Simulation summary

1. tetragonal Sr₂Ca₂Hg (space group I4/mmm, no. 139): r2SCAN formation energy -0.24 eV per atom
2. cubic BaPtAl (space group P2₁3, no. 198): r2SCAN density 7.29 g/cm³, energy above competing phases -26 meV/atom, cohesive energy 4.69 eV/atom, states at Fermi level 0.61 per eV per atom
3. arsenopyrite-type FeAsSe: HSE06 theoretical band gap 1.72 eV [measured: band gap 0.6 eV (Arrhenius slope of resistivity)]
4. C15 CaPt₂ (space group Fd3̄m, no. 227): isotropic Eliashberg theory in r2SCAN superconducting temperature by isotropic Eliashberg theory 0.8 K
5. vulcanite CuTe (space group Pmmn, no. 59): linear response in PBEsol electron-phonon coupling λ 0.53
6. orthorhombic Hf₂ZrSnN (space group Cmcm, no. 63): PBEsol rise of pressure for each kelvin at fixed volume and 300 K by PBEsol 3.55 MPa/K, absolute value of the change of pressure for each kelvin at fixed volume and 300 K by PBEsol 3.55 MPa/K
7. monoclinic KNO₂ (space group Cm, no. 8): HSE06 theoretical least direct gap 4.57 eV
8. cubic TlPo (space group Fm3̄m, no. 225): PBEsol volume 33.3 Å³ per atom